Calculated properties

L12 FePd3 (space group Pm-3m) / vdW-DF3-opt2 / formation energy -0.09 eV per atom; vs experimental value: formation enthalpy = -63.99 kJ/mol (high-temperature direct synthesis calorimetry)
Zr5Pb3 (space group P63/mcm) / PBEsol / formation energy -0.33 eV per atom; vs experimental value: formation enthalpy = -404.8 kJ/mol (high-temperature direct synthesis calorimetry)
barium zinc tungstate (space group Fm-3m) / PBEsol / formation energy -2.55 eV per atom
Nb5Ge3 (space group I4/mcm) / optB88-vdW / formation energy -0.45 eV per atom
tetragonal bismuth(III) oxybromide / PBE0 / formation energy -1.12 eV per atom; vs experimental value: formation enthalpy = -297 kJ/mol
Hg3AsS4Cl (space group P63mc) / PBE / formation energy -0.24 eV per atom
rhombohedral dibismuth triselenide / optB88-vdW / formation energy -0.39 eV per atom; vs experimental value: formation enthalpy = -139.6 kJ/mol (powder, 298 K, EMF of concentration cells)
CuSCN (space group Pbca) / MS2 / formation energy 0.28 eV per atom
rhombohedral cesium triiodogermanate / r²SCAN0 / formation energy -0.96 eV per atom
Ca3Cr2Si3O12 garnet / PBE+D3 / formation energy -2.83 eV per atom; vs experimental value: formation enthalpy = -6034.6 kJ/mol, or -3.1272 eV/atom (uvarovite, 298 K)
La2Zr2O7 (space group Fd-3m) / PBEsol / formation energy -3.57 eV per atom; vs experimental value: formation enthalpy = -4102 kJ/mol, or -3.865 eV/atom (powder, 298 K, high-temperature oxide melt drop solution calorimetry)
L12 ScRh3 / rev-vdW-DF2 / formation energy -0.62 eV per atom; vs experimental value: formation enthalpy = -207 kJ/mol (give or take 0.015, by direct synthesis calorimetry)
scheelite strontium tungsten oxide / vdW-DF-cx / formation energy -2.76 eV per atom; vs experimental value: formation enthalpy = -1656 kJ/mol (tetragonal)
Ca2AlTaO6 (space group P21/c) / r²SCAN+D3 / formation energy -3.42 eV per atom
alpha-calcium difluoride / revTPSS / formation energy -3.91 eV per atom; vs experimental value: formation enthalpy = -1219.6 kJ/mol, or -4.2134 eV/atom
rock-salt barium monotelluride / r2SCAN / formation energy -2.12 eV per atom; vs experimental value: formation enthalpy = -266 kJ/mol (NaCl type (B1), 298 K)
dodecacalcium hepta-aluminate (space group I-4) / revPBE / formation energy -2.89 eV per atom; vs experimental value: Ca12Al14O33 (I-43d): formation enthalpy = -19414 kJ/mol (298 K)
Heusler Ni2NbAl / PBE+D3 / formation energy -0.46 eV per atom
h-terbium indate / rVV10 / formation energy -2.75 eV per atom
HoAu2 (space group I4/mmm) / HSEsol / formation energy -0.92 eV per atom
alpha-MoSi2 (space group I4/mmm) / PET-MAD (a learned potential that was trained on r²SCAN), at its own relaxed structure and not DFT's / formation energy -0.47 eV per atom; vs experimental value: formation enthalpy = -131 kJ/mol, or -0.454 eV/atom (298 K, thermochemical tables)
CsHoZnTe3 (space group Cmcm) / AM05 / formation energy -1.06 eV per atom
HfMo2 (space group Fd-3m) / r²SCAN+D4 / formation energy -0.15 eV per atom; vs experimental value: formation enthalpy = -19.2 kJ/mol, or -0.06633 eV/atom (powder, high-temperature direct synthesis calorimetry)
tetragonal bismuth(III) oxyiodide / optB88-vdW / formation energy -1.08 eV per atom